Calculations on GaAl₂P₂As (P3m1) (1 GPa) with PET-OMat-S (machine-learned potential) yield an atomic volume of 21 Å³ per atom.

With r2SCAN+SOC, we obtain for L12 TaRh₃ (uniaxially strained by -2.4% along [110]) an atomic volume of 14 Å³ per atom. When unstrained TaRh3 (Pm-3m) is measured, the volume is 14.38 Å³/atom (diffraction).

With PBEsol+D3(BJ), we obtain for the gold cadmium iodide AuCdI₃ (C2/m) an atomic volume of 31 Å³ per atom.

With DFT-LDA, we obtain for Rb2Na2MgZn3As4 (Fmm2) (at 1.5 GPa) an atomic volume of 22 Å³ per atom.

With GGA-PBEsol, we obtain for intermetallic PtAg₅ (Cmmm) an atomic volume of 16 Å³ per atom.

Calculations on the lanthanum zinc phosphide LaZnP (Cmcm) with PET-OMat-S (machine-learned potential) yield an atomic volume of 21 Å³ per atom.

With r²SCAN, we obtain for PbMgC₂O₆ (R-3) an atomic volume of 12 Å³ per atom.

With GGA-PBEsol, we obtain for Cd₃Mg₂S₄Se (R3m) an atomic volume of 24 Å³ per atom.

Calculations on open-framework Si (Si24) (uniaxially strained by +1.6% along [010]) with DFT-LDA yield an atomic volume of 21 Å³ per atom. As measured, unstrained Si (Fd-3m) has a volume of 20.02 Å³/atom (300 K, diffraction).

With GGA-PBEsol, we obtain for Ni5Si (C2/m) an atomic volume of 10 Å³ per atom.

With r²SCAN, we obtain for intermetallic VPt (P4/nmm) an atomic volume of 14 Å³ per atom. In the lab, VPt (P4/mmm) shows a volume of 14.08 Å³/atom (diffraction).

Calculations on RbCO₃ (R-3c) (ε_biax = -1.2% in the (11-20) plane) with GGA-PBEsol yield an atomic volume of 20 Å³ per atom. As measured, unstrained RbCO3 (P21/c) has a volume of 15.37 Å³/atom (diffraction).